Q: What does HSE give for a sheet of InOCl (space group Pmmn) (2 layers)?
A: The electron affinity is 4.72 eV.

Task: estimate the DFT-LDA result for MnP-type PtSi (001) (11.8 Å film).
Answer: calculated band gap 0.00 eV
As measured, bulk PtSi (B31, Pnma) has a band gap of 0 eV (a metal, no gap).

Task: estimate the GGA-PBE result for NiSb2 (space group Pnnm).
Answer: lattice constant a 5.233 Å, lattice constant b 6.365 Å, lattice constant c 3.889 Å, density 7.749 g/cm³, mean distance to the nearest neighbour 2.555 Å and shortest distance between two atoms 2.555 Å
Experiment gives NiSb2 (Pnnm) a = 5.184, b = 6.318, c = 3.481 Å (diffraction, on the paper's own axes) and a density of 8.01 g/cm³ (marcasite, 298 K).

Task: estimate the PET-MAD-S 1.6 (machine-learned potential) result for trigonal MgSe2Zn (11-20) (space group P3m1, trigonal) (8.3 Å film).
Answer: surface energy 0.43 J/m2

Q: What does WC give for tetragonal AgMg2 (001) (space group I4/mmm, tetragonal) (5.0 Å film) (remark: doubtful: the k-mesh, or the interpolation on it, may be too coarse)?
A: The density of states within about 0.2 eV of the Fermi level is 0.446 states/eV per atom.

Task: estimate the GGA-PBEsol result for a neutral Zn vacancy in Zn2SSe (space group P-4m2) (32-atom cell) (remark: doubtful: the moment doesn't fit the electron count, so bands are partly filled on this k-mesh).
Answer: net spin moment of the cell 0.883 μB and largest spin moment on one atom 0.096 μB

Q: What does DFT-LDA give for orthorhombic Li2O5Si2 (space group Ccc2, orthorhombic)?
A: The lattice constant a is 5.748 Å, the lattice constant b is 14.55 Å, the lattice constant c is 4.736 Å, the density is 2.517 g/cm³, the mean distance to the nearest neighbour is 1.672 Å and the mean distance from Si to its 4 nearest neighbours is 1.627 Å.
As measured, Li2O5Si2 (Ccc2) has a = 5.82, b = 14.625, c = 4.781 Å (powder, transmission XRD in a capillary, on the paper's own axes) and a density of 2.454 g/cm³ (orthorhombic).

Task: estimate the PBE+D4 result for the (110) surface of zinc-blende CdSe (space group F-43m) (6.5 Å film).
Answer: calculated smallest direct gap 1.460 eV
Experiment gives bulk CdSe (zincblende, F-43m) a band gap of 1.7 eV (300 K).

Q: What does DFT-LDA give for ZrPtS2Se2 (space group Pm) (remark: doubtful)?
A: The mean electron mass is 0.55 m_e.

Task: estimate the r²SCAN result for the Zn(Cd)[0] defect in tetragonal CdS2Zn (space group P-4m2, tetragonal) (32-atom cell, from the pure elements).
Answer: defect formation energy -0.34 eV

Q: What does PBE+rVV10L give for the Cl(C) defect (next to 3 Hf and 3 Zr) in monoclinic C2HfN3Zr4 (space group Cm, monoclinic) (1 in 6)?
A: The density of states within about 0.4 eV of the Fermi level is 0.284 states/eV per atom.

Task: estimate the GGA-PBE result for the V(Nb)[0] defect in B-Nb2O5 (28-atom cell).
Answer: mean outward shift of the defect site's first shell of neighbours 0.148 Å and largest shift of a host atom 0.515 Å

Task: estimate the WC result for trigonal BInP2 (11-20) (space group P3m1, trigonal) (5.5 Å film) (remark: doubtful).
Answer: work function 5.01 eV

Q: What does DFT-LDA give for the (110) surface of MgZnO2 (space group P4/mmm) (10.6 Å film) (remark: doubtful: it includes the strain energy of another functional's geometry)?
A: The surface energy is 1.07 J/m2.

Q: What does GGA-PBEsol give for the Ti(i)[0] defect in rhombohedral Ag2O24P6TeTi3 (space group R3, rhombohedral) (36-atom cell)?
A: The largest shift of a host atom is 0.839 Å.

Q: What does r²SCAN give for a (110) film of SiS2 (about 10 Å thick, with Te for the outermost S)?
A: The ionization energy is 6.04 eV.

Task: estimate the AM05 result for the (11-20) surface of Zn5SSe2Te2 (space group R3m) (8.1 Å film).
Answer: ionization energy 5.37 eV

Task: estimate the EAM (force field) result for orthorhombic MoTaTiW (space group Cmm2, orthorhombic).
Answer: shear modulus (Hill average) 86.23 GPa, Young's modulus (Hill average) 226.4 GPa, Poisson's ratio (Hill average) 0.313, longitudinal speed of sound in a polycrystal 5.001 km/s, transverse speed of sound in a polycrystal 2.611 km/s and elastic Debye temperature 340.3 K

Task: estimate the GGA-PBEsol result for rhombohedral Cd2S5Zn3 (11-20) (space group R3m, rhombohedral) (5.9 Å film).
Answer: mean distance to the nearest neighbour 2.311 Å, distance between the film's outermost nuclei 4.471 Å and shortest distance between two atoms 2.239 Å

Task: estimate the PBE+D3(BJ) result for the (100) surface of Ga2AlAsSb2 (space group Imm2) (4.3 Å film).
Answer: electron affinity 4.08 eV

Task: estimate the r²SCAN result for orthorhombic CdHgMgTe3 (space group Imm2, orthorhombic).
Answer: mean electron mass 0.10 m_e

Q: What does PET-MAD-S 1.6+D3(BJ) (machine-learned potential) give for monoclinic Al2As2GaP (010) (space group Cm, monoclinic) (6.0 Å film)?
A: The surface energy is 1.04 J/m2.

Q: What does GGA-PBEsol give for NaAg2In3S6 (space group C2/m)?
A: The energy of formation is -0.57 eV/atom.

Task: estimate the PBE+D3 result for the (11-20) surface of In2PSb (space group P3m1) (8.9 Å film).
Answer: calculated smallest direct gap 0.981 eV